First-principles data

Sc5Zr3N8 in R-3m, rhombohedral was studied in r²SCAN, where its V/N equals 11.6 Å³ per atom.

Within PBEsol, BaPdZn in P4/nmm, tetragonal is found to have a V/N of 24.9 Å³ per atom.

Cd12Zn4OTe15 in R3m, rhombohedral was studied in HSEsol, where its V/N equals 30.8 Å³ per atom.

Within r²SCAN, SnGeTe2 in P21/c is found to have a V/N of 31.8 Å³ per atom.

Within r²SCAN, Sc2Hf3N6 in C2/m, monoclinic is found to have a V/N of 12.5 Å³ per atom.

Co3Ni2Cu in P4/mmm, tetragonal was studied in r²SCAN, where its V/N equals 10.8 Å³ per atom.

Within r²SCAN+D4, HfMoTe4 in Pmn21, orthorhombic is found to have a V/N of 29.4 Å³ per atom.

Within HSE06, Sr4Bi6O13 in Amm2, orthorhombic is found to have a V/N of 18.2 Å³ per atom.

Within r²SCAN, K2SnO2 in P-1, triclinic is found to have a V/N of 21.8 Å³ per atom.

Co8OsO4(SO4)7 in Pm was studied in r²SCAN+U, where its V/N equals 11.4 Å³ per atom.

Within r²SCAN, Cu2Zn2VW3O16 in P2, monoclinic is found to have a V/N of 10.5 Å³ per atom.

Li2BaBi4O12 in C2/m, monoclinic was studied in r²SCAN+rVV10, where its V/N equals 14.7 Å³ per atom.

Within r²SCAN+rVV10, RbSc7Ta2B16O2 in R-3m is found to have a V/N of 10.3 Å³ per atom.

LiSr8Cu3(AsO4)7(SO4) in Pm was studied in r²SCAN+U, where its V/N equals 15.3 Å³ per atom.

hexagonal GdInO3 was studied in r²SCAN, where its V/N equals 14.4 Å³ per atom. Experiment gives it a volume of 14.27 Å³/atom (273 K, diffraction).

LiHg2AlO4 in P2/c, monoclinic was studied in PBEsol, where its V/N equals 14.1 Å³ per atom.